compound & space group & case & functional & remark & volume [Å³ per atom] & experiment \\
\hline
ZrNb2Mn & P4/mmm & +3% uniaxial deformation along [110] & SevenNet-l3i5 (machine-learned potential) & - & 18.0 & - \\
RhNi7 & Fm-3m & - & PET-OMat-S (machine-learned potential) & - & 11.3 & - \\
Co3B2 & P4/mbm & at p = 6 GPa & PBEsol & - & 7.9 & - \\
LaCoSn & P4/nmm & - & MACE-MPA-0 (machine-learned potential) & - & 24.1 & - \\
ErRu2GaC & Cmcm & - & PET-OMat-S (machine-learned potential) & - & 15.7 & - \\
Te & Pm-3m & at p = 3 GPa & vdW-DF3-opt2 & - & 30.6 & Te (P3121) at ambient pressure: volume 33.94 Å³/atom (diffraction) \\
MgLa3O & Pm-3m & -1% uniaxial deformation along [001] & r²SCAN & - & 26.8 & - \\
Mg2Hf2Ti & I4/mmm & - & PBEsol & - & 20.6 & - \\
SnCdSSe & P2/m & - & LDA & - & 22.3 & - \\
KMoOsO6 & P-31c & - & PBEsol & doubtful & 15.5 & - \\
Ta5Mn4Ni & P4/mmm & - & LDA & - & 13.6 & - \\
ScNi2 & Fd-3m & at 2.5 GPa & PET-MAD-S 1.6 (machine-learned potential) & - & 13.2 & ScNi2 (Fd-3m) at ambient pressure: volume 13.72 Å³/atom (diffraction) \\
Co3Ir2Si5 & P4/mmm & - & r2SCAN+rVV10 & - & 11.5 & - \\
GaAl4N2P3 & R3m & - & PBEsol & - & 16.3 & - \\
wurtzite MgS & P63mc & initial structure: wurtzite & r²SCAN & - & 22.6 & MgS (Fm-3m): volume 17.61 Å³/atom (diffraction) \\
InY2Al4N7 & R3m & - & r²SCAN & - & 13.2 & - \\
Hg3ZnS4 & Amm2 & - & LDA & - & 23.0 & - \\
Ti4VN4 & I4/m & - & PBEsol & - & 10.0 & - \\
Nb7Co6 mu phase & - & at p = 4 GPa & PET-OMAD-S (machine-learned potential) & - & 13.6 & - \\
NbW5 & C2/m & - & PET-OMAD-S (machine-learned potential) & - & 16.0 & - \\
CuAgAl2Te4 & P1 & +1% biaxial strain in the (001) plane & r²SCAN & - & 29.5 & - \\
Ba3Sc2Bi4 & C2/m & (100)-plane biaxial strain: +1.5% & PET-MAD-S 1.6+D3(BJ) (machine-learned potential) & - & 39.7 & - \\
Cs2K2HfSe4 & C222 & - & PET-OMat-S (machine-learned potential) & - & 51.3 & - \\
In4SbSe3 & I4/mmm & (001)-plane biaxial strain: +1% & r²SCAN & - & 26.2 & - \\